{"formula": "orthorhombic ordered Ge0.125Si0.875", "sg": "Amm2, no. 38", "case": "neutral missing silicon atom (site 1 of 5), 32-atom cell, Si-rich", "xc": "DFT-r2SCAN", "remark": "doubtful: it includes the strain energy of another functional's geometry", "E_f [eV]": 3.80}
{"formula": "orthorhombic CoRh", "sg": "Pmmn, no. 59", "case": "(100)-oriented surface, 9.1 Å film", "xc": "DFT (LDA)", "surface energy σ [J/m^2]": 3.07}
{"formula": "Ge3Si5", "sg": "Amm2", "case": "neutral Si vacancy (site 1 of 4), 32-atom cell, Ge-rich", "xc": "DFT-PBEsol", "remark": "doubtful", "E_f [eV]": 2.83}
{"formula": "cubic sodium iodide", "sg": "Fm-3m, no. 225", "case": "(110)-oriented surface, 9.0 Å film", "xc": "PBE+D3(BJ)", "calculated E_g^dir [eV]": 3.304, "experimental value": "bulk NaI (Fm-3m): band gap 5.9 eV (300 K, Tl-activated scintillator)"}
{"formula": "tetragonal NiAgSrAs2", "sg": "I-4m2, no. 119", "case": "phosphorus substitutional on arsenic, under +2% of biaxial strain in the (001) plane, 25% P", "xc": "DFT-PBEsol", "lattice constant a [Å]": 4.340, "cell parameter along the c axis [Å]": 10.11, "⟨d⟩ from the doped site to its 5 NNs [Å]": 2.378, "relative change in mean atomic volume [%]": -2.230}
{"formula": "C49-titanium disilicide", "case": "(001)-oriented surface, 3.6 Å film", "xc": "r2SCAN+rVV10", "calculated energy gap [eV]": 0.00, "experimental value": "bulk TiSi2 (C49, Cmcm): band gap 0 eV (metallic, no gap)"}
{"formula": "aluminum nitride", "case": "(001)-oriented film, about 8 Å thick", "xc": "rSCAN", "calculated E_g^dir [eV]": 3.797}
{"formula": "orthorhombic ordered AgCl0.6I0.2Br0.2", "sg": "Imm2, no. 44", "xc": "GFN1-xTB (tight binding)", "remark": "doubtful", "hole eff. mass (directional harmonic avg.) [m0]": 0.934}
{"formula": "orthorhombic IrTiO4", "sg": "Cmmm, no. 65", "case": "neutral missing oxygen atom (next to 2 Ir and 1 Ti), 24-atom cell", "xc": "DFT (LDA)", "D(E) averaged from about 0.4 eV below to about 0.4 eV above E_F [states/eV per atom]": 0.424}
{"formula": "aluminum arsenide", "case": "(110)-oriented surface, 8.1 Å film", "xc": "DFT (LDA)", "remark": "doubtful: it includes the strain energy of another functional's geometry", "surface energy σ [J/m^2]": 0.88}
{"formula": "thortveitite-type magnesium pyroarsenate", "case": "(110)-oriented surface, 5.2 Å film", "xc": "DFT-PBE", "surface energy σ [J/m^2]": 0.52}
{"formula": "NaMoO2", "sg": "R-3m", "case": "(11-20) surface, 5.6 Å film", "xc": "DFT (LDA)", "electron affinity (EA) [eV]": 2.43}
{"formula": "LaNi2P2", "sg": "I4/mmm", "case": "(100) surface, 8.0 Å film", "xc": "DFT-PBE", "E_vac − E_F [eV]": 3.88}
{"formula": "trigonal PdNa2C2", "sg": "P-3m1, no. 164", "case": "rhodium substitutional on palladium, 1 in 6", "xc": "DFT-HSE06", "remark": "doubtful", "calculated largest E_g near the Fermi energy [eV]": 0.831, "experimental value": "undoped PdNa2C2 (P-3m1): smallest direct gap 2.09 eV (powder, diffuse reflectance)"}
{"formula": "tetragonal Ti4O5", "sg": "I4/m, no. 87", "xc": "r2SCAN+D3(BJ)-ATM", "D(E) averaged from about 0.4 eV below to about 0.4 eV above E_F [states/eV per atom]": 0.428}
{"formula": "ε-InAu3", "case": "(100)-oriented surface, 9.4 Å film", "xc": "PET-OMat-S (machine-learned potential)", "surface energy σ [J/m^2]": 0.56}